Formula	Space group	System	measured	Method	Result
In$_4$N$_3$Cl$_3$	No. 8	-	-	DFT (PBEsol)	lattice constant a 14.39 Å; lattice constant b 3.782 Å; lattice constant c 7.814 Å; density 4.900 g/cm³; mean distance to the nearest neighbour 2.214 Å; β of the conventional cell 104.5 °
Ta$_3$TiO$_8$	No. 71	at 20 GPa	-	DFT (PBEsol)	lattice constant a 5.727 Å; lattice constant b 6.725 Å; lattice constant c 6.641 Å; density 9.333 g/cm³; mean distance to the nearest neighbour 1.951 Å; mean distance from the Ti site to its 6 nearest neighbours 1.949 Å
ordered Pb$_3$Cd$_{0.5}$Zn$_{0.5}$Se$_4$	No. 10	-3% biaxial strain in the (001) plane	-	DFT (PBE)	lattice constant a 7.116 Å; lattice constant b 4.219 Å; lattice constant c 14.58 Å; density 7.900 g/cm³; mean distance to the nearest neighbour 2.893 Å; shortest distance from Zn to its first shell of neighbours 2.578 Å
CdZn2S3	R3	+1% biaxial strain in the (0001) plane	-	DFT (PBE)	lattice constant a 6.926 Å; lattice constant c 19.37 Å; density 4.203 g/cm³; mean distance to the nearest neighbour 2.398 Å; shortest distance from Zn to its first shell of neighbours 2.348 Å; longest distance from Zn to its first shell of neighbours 2.431 Å
InAlNSb	No. 6	-0.8% biaxial strain in the (001) plane	-	PBE+D3(BJ)	lattice constant a 5.649 Å; lattice constant b 3.182 Å; lattice constant c 8.886 Å; density 5.774 g/cm³; mean distance to the nearest neighbour 2.193 Å; shortest distance from N to its first shell of neighbours 1.866 Å
Pt$_3$Cd$_3$Ga$_2$	No. 25	+1.6% uniaxial strain along [001]	-	DFT (PBE)	lattice constant a 4.179 Å; lattice constant b 7.218 Å; density 11.83 g/cm³; mean distance to the nearest neighbour 2.628 Å; shortest distance from Ga to its first shell of neighbours 2.430 Å; longest distance from Ga to its first shell of neighbours 2.938 Å
TiNbN$_2$	No. 123	-	-	r2SCAN meta-GGA	lattice constant a 3.069 Å; lattice constant c 4.324 Å; density 6.883 g/cm³; mean distance to the nearest neighbour 2.162 Å; shortest distance from Ti to its first shell of neighbours 2.162 Å; longest distance from Ti to its first shell of neighbours 2.170 Å
CoNiGeO$_4$	No. 12	-	-	PBE+U	lattice constant a 10.30 Å; lattice constant b 11.90 Å; lattice constant c 5.914 Å; β of the conventional cell 124.9 °
Y$_3$AlO$_6$	No. 8	-	-	DFT (PBEsol)	lattice constant a 13.20 Å; lattice constant b 3.457 Å; lattice constant c 6.097 Å; density 4.658 g/cm³; mean distance to the nearest neighbour 2.010 Å; β of the conventional cell 92.96 °
LiNi$_6$Sn$_4$	No. 166	-	-	DFT (PBE)	lattice constant a 5.267 Å; lattice constant c 20.65 Å
TiHf	Pmm2	-1% uniaxial strain along [100]	-	DFT (PBEsol)	lattice constant a 2.956 Å; lattice constant b 4.721 Å; lattice constant c 8.172 Å; density 9.889 g/cm³; mean distance to the nearest neighbour 2.785 Å; shortest distance from Hf to its first shell of neighbours 2.745 Å
BaNiSTe	No. 25	-	-	DFT (PBEsol)	lattice constant a 4.518 Å; lattice constant b 4.677 Å; lattice constant c 9.339 Å; density 5.986 g/cm³; mean distance to the nearest neighbour 2.609 Å; shortest distance from Te to its first shell of neighbours 2.469 Å
orthorhombic NiGe	Pnma	-	a = 5.381, b = 3.428, c = 5.811 Å (on the paper's own axes)	DFT (PBE)	lattice constant a 5.390 Å; lattice constant b 3.484 Å; lattice constant c 5.835 Å; density 7.960 g/cm³; mean distance to the nearest neighbour 2.352 Å; shortest distance from Ge to its first shell of neighbours 2.352 Å
ordered Ta$_{0.5}$Nb$_{0.5}$MoAl$_6$	No. 47	-2.4% uniaxial strain along [100]	-	r2SCAN meta-GGA	lattice constant a 3.701 Å; lattice constant b 7.763 Å; lattice constant c 8.435 Å; density 5.410 g/cm³; mean distance to the nearest neighbour 2.670 Å; shortest distance from Mo to its first shell of neighbours 2.608 Å
MgCr$_3$Fe$_2$O$_8$	No. 8	-	-	PBE+U	lattice constant a 10.36 Å; lattice constant b 6.060 Å; lattice constant c 6.062 Å; β of the conventional cell 125.6 °
Ti4Cr2AlSn4	Immm	-	-	DFT (PBE)	lattice constant a 5.656 Å; lattice constant b 8.877 Å; lattice constant c 16.35 Å
GeSiC2	P3m1	+3.6% biaxial strain in the (11-20) plane	-	DFT (PBEsol)	lattice constant a 3.225 Å; lattice constant c 5.365 Å; density 4.388 g/cm³; mean distance to the nearest neighbour 1.946 Å; shortest distance from Ge to its first shell of neighbours 1.971 Å; longest distance from Ge to its first shell of neighbours 2.063 Å
SnGeSe2	Cmc21	-	-	rev-vdW-DF2	lattice constant a 5.855 Å; lattice constant b 5.897 Å; lattice constant c 11.90 Å; density 5.647 g/cm³; mean distance to the nearest neighbour 2.687 Å; shortest distance from Se to its first shell of neighbours 2.617 Å
W$_3$MoCrN$_5$	No. 156	+0.5% uniaxial strain along [0001]	-	DFT (PBEsol)	lattice constant a 2.819 Å; lattice constant c 14.09 Å; density 13.18 g/cm³; mean distance to the nearest neighbour 2.136 Å; shortest distance from W to its first shell of neighbours 2.133 Å; longest distance from W to its first shell of neighbours 2.203 Å
GeSi7C8	P3m1	-	-	DFT-LDA	lattice constant a 3.085 Å; lattice constant c 20.18 Å; density 3.647 g/cm³; mean distance to the nearest neighbour 1.883 Å
cadmium iron oxide	No. 141	-	CdFe2O4 (spinel, Fd-3m): density = 5.76 g/cm³ (X-ray density)	DFT (PBEsol)	lattice constant a 6.020 Å; lattice constant c 8.942 Å; density 5.905 g/cm³; mean distance to the nearest neighbour 2.015 Å
HfZr2TiO8	Cmm2	-	-	r2SCAN meta-GGA	lattice constant a 6.764 Å; lattice constant b 6.774 Å; lattice constant c 6.356 Å; density 6.122 g/cm³; mean distance to the nearest neighbour 2.023 Å; shortest distance from O to its first shell of neighbours 1.980 Å
ordered VSe$_{0.5}$S$_{0.5}$	No. 59	+1.6% biaxial strain in the (010) plane	-	DFT (PBEsol)	lattice constant a 3.260 Å; lattice constant b 6.064 Å; lattice constant c 5.815 Å; density 6.152 g/cm³; mean distance to the nearest neighbour 2.351 Å; shortest distance from S to its first shell of neighbours 2.283 Å
YbGePCl	R3m	-	-	rev-vdW-DF2	lattice constant a 3.812 Å; lattice constant c 22.76 Å; density 5.429 g/cm³; mean distance to the nearest neighbour 2.608 Å